Simulation summary

CaPb3Ge2O8 in C2, +1% [010] uniaxial strain by HSE06 => unit cell dimension a 6.963 Å, b-axis lattice constant 9.942 Å, unit-cell edge length c 6.950 Å, crystallographic density Dx 7.098 g/cm3, average nearest-neighbor distance 1.934 Å, shortest bond length from Ca to its first coordination sphere 2.369 Å
LaTaO4 in Cmc21, +1.5% [100] uniaxial strain by r2SCAN => unit cell dimension a 4.015 Å, b-axis lattice constant 14.71 Å, unit-cell edge length c 5.599 Å, crystallographic density Dx 7.710 g/cm3, average nearest-neighbor distance 2.026 Å, shortest bond length from Ta to its first coordination sphere 1.906 Å [expt.: LaTaO4 (Cmc21): a = 3.935, b = 14.757, c = 5.633 Å (diffraction, on the paper's own axes)]
C9H6AuClN3PS3 in P-1, at 2 GPa by HSE06+D3 => unit cell dimension a 7.852 Å, b-axis lattice constant 8.239 Å, unit-cell edge length c 10.07 Å, crystallographic density Dx 2.811 g/cm3, average nearest-neighbor distance 1.340 Å, shortest bond length from C to its first coordination sphere 1.076 Å [expt.: C9H6AuClN3PS3 (P-1): a = 8.07, b = 8.608, c = 10.518 Å (single crystal, 100 K, single-crystal X-ray diffraction, on the paper's own axes)]
Gd6CoPt7 in R-3 by PBE+U => unit cell dimension a 13.37 Å, unit-cell edge length c 5.758 Å
InGa2Al3As6 in P3m1 by r2SCAN => unit cell dimension a 4.050 Å, unit-cell edge length c 20.06 Å, crystallographic density Dx 4.574 g/cm3, average nearest-neighbor distance 2.473 Å
Co2Cu3In5 in P3m1, P = 4 GPa by r2SCAN => unit cell dimension a 3.039 Å, unit-cell edge length c 21.18 Å, crystallographic density Dx 8.649 g/cm3, average nearest-neighbor distance 2.631 Å, shortest bond length from Cu to its first coordination sphere 2.427 Å, longest Cu bond length in the first coordination shell 2.692 Å
Mg2Sc2Pt3 in R-3m, -1.5% isotropic strain within the (0001) plane by r2SCAN => unit cell dimension a 4.509 Å, unit-cell edge length c 21.79 Å, crystallographic density Dx 9.395 g/cm3, average nearest-neighbor distance 2.703 Å, shortest bond length from Pt to its first coordination sphere 2.683 Å, longest Pt bond length in the first coordination shell 3.125 Å
ordered InSb0.2As0.8 in I4/mmm, P = 2 GPa by r2SCAN => unit cell dimension a 4.046 Å, unit-cell edge length c 28.62 Å, crystallographic density Dx 7.059 g/cm3, average nearest-neighbor distance 2.803 Å, shortest bond length from Sb to its first coordination sphere 2.861 Å, longest Sb bond length in the first coordination shell 3.004 Å
VAg5 in P2/m, P = 1.5 GPa by r2SCAN => unit cell dimension a 4.138 Å, b-axis lattice constant 4.047 Å, unit-cell edge length c 6.420 Å, crystallographic density Dx 9.629 g/cm3, average nearest-neighbor distance 2.855 Å, shortest bond length from V to its first coordination sphere 2.858 Å
Ba2CoCuN2 in Pmmm by PBEsol => unit cell dimension a 3.552 Å, b-axis lattice constant 3.713 Å, unit-cell edge length c 8.346 Å, crystallographic density Dx 6.413 g/cm3, average nearest-neighbor distance 2.133 Å
Co2Pt2Cu in Imm2 by PBEsol => unit cell dimension a 2.649 Å, b-axis lattice constant 3.590 Å, unit-cell edge length c 13.31 Å, crystallographic density Dx 14.99 g/cm3, average nearest-neighbor distance 2.478 Å
1T-TiTe2 in P-3m1 by r²SCAN+D3(BJ) => unit cell dimension a 3.777 Å, unit-cell edge length c 6.559 Å, crystallographic density Dx 6.212 g/cm3, average nearest-neighbor distance 2.761 Å, shortest bond length from Ti to its first coordination sphere 2.761 Å, longest Ti bond length in the first coordination shell 2.761 Å [expt.: a = 3.782 Å (CdI2 type, X-ray diffraction), density 6.28 g/cm³]
TlSe-type In0.5Ga0.5Se, P = 0.5 GPa by r2SCAN => unit cell dimension a 8.066 Å, unit-cell edge length c 6.308 Å, crystallographic density Dx 5.543 g/cm3, average nearest-neighbor distance 2.611 Å, shortest bond length from Se to its first coordination sphere 2.430 Å, longest Se bond length in the first coordination shell 2.430 Å [expt.: In0.5Ga0.5Se (I4/mcm) at ambient pressure: a = 8.051, c = 6.317 Å (X-ray diffraction)]
Ag2InF5 in Cmcm by PBEsol => unit cell dimension a 4.232 Å, b-axis lattice constant 12.50 Å, unit-cell edge length c 10.37 Å, crystallographic density Dx 5.155 g/cm3, average nearest-neighbor distance 2.128 Å
CaNb2S6 in C2/m by HSE06 => unit cell dimension a 11.93 Å, b-axis lattice constant 4.610 Å, unit-cell edge length c 8.830 Å, crystallographic density Dx 3.171 g/cm3, average nearest-neighbor distance 2.356 Å, ∠(a, c) of the conventional cell 115.5 deg
CoGaAl2 in Cmcm, -3% biaxial strain in the (010) plane by r2SCAN => unit cell dimension a 2.938 Å, b-axis lattice constant 9.380 Å, unit-cell edge length c 7.710 Å, crystallographic density Dx 5.709 g/cm3, average nearest-neighbor distance 2.420 Å, shortest bond length from Al to its first coordination sphere 2.397 Å
NbCo6Si5 in Cmmm, P = 6 GPa by r2SCAN => unit cell dimension a 4.031 Å, b-axis lattice constant 12.22 Å, unit-cell edge length c 5.263 Å, crystallographic density Dx 7.517 g/cm3, average nearest-neighbor distance 2.350 Å, average distance from the Nb site to its 14 nearest neighbors 2.617 Å
SnHgZn2S4 in I-42m, -3% biaxial strain in the (001) plane by HSE06 => unit cell dimension a 5.532 Å, unit-cell edge length c 12.46 Å, crystallographic density Dx 5.038 g/cm3, average nearest-neighbor distance 2.435 Å, shortest bond length from Zn to its first coordination sphere 2.360 Å, longest Zn bond length in the first coordination shell 2.360 Å
Ba2MnZnO2SeS in P3m1, spins alternating (0001) planes by r2SCAN => unit cell dimension a 4.159 Å, unit-cell edge length c 24.26 Å, crystallographic density Dx 4.916 g/cm3, average nearest-neighbor distance 2.225 Å
MoSSe in Cm by r²SCAN+D3(BJ) => unit cell dimension a 12.80 Å, b-axis lattice constant 3.239 Å, unit-cell edge length c 5.595 Å, crystallographic density Dx 5.971 g/cm3, average nearest-neighbor distance 2.439 Å, ∠(a, c) of the conventional cell 97.07 deg
1T-VS2 in P-3m1, at 4.5 GPa by r²SCAN+D3(BJ) => unit cell dimension a 3.134 Å, unit-cell edge length c 5.492 Å, crystallographic density Dx 4.090 g/cm3, average nearest-neighbor distance 2.316 Å, shortest bond length from S to its first coordination sphere 2.316 Å, longest S bond length in the first coordination shell 2.316 Å [expt.: VS2 (octahedral coordination, P-3m1) at ambient pressure: a = 3.221, c = 5.755 Å]
LuZnPO in R-3m, +1.2% [0001] uniaxial strain by HSE06 => unit cell dimension a 3.835 Å, unit-cell edge length c 30.38 Å, crystallographic density Dx 7.398 g/cm3, average nearest-neighbor distance 2.288 Å, shortest bond length from O to its first coordination sphere 2.224 Å, longest O bond length in the first coordination shell 2.281 Å
Mn3Si in Pm-3n, spins ferromagnetic by PBEsol => unit cell dimension a 4.409 Å, crystallographic density Dx 7.473 g/cm3, average nearest-neighbor distance 2.270 Å [expt.: Mn3Si (low temperature form, Fm-3m): density 6.71 g/cm³ (pycnometry)]
MgHgZn2Te4 in Amm2, -1% biaxial strain in the (010) plane by HSE06 => unit cell dimension a 4.420 Å, b-axis lattice constant 8.973 Å, unit-cell edge length c 12.62 Å, crystallographic density Dx 5.746 g/cm3, average nearest-neighbor distance 2.697 Å, shortest bond length from Mg to its first coordination sphere 2.768 Å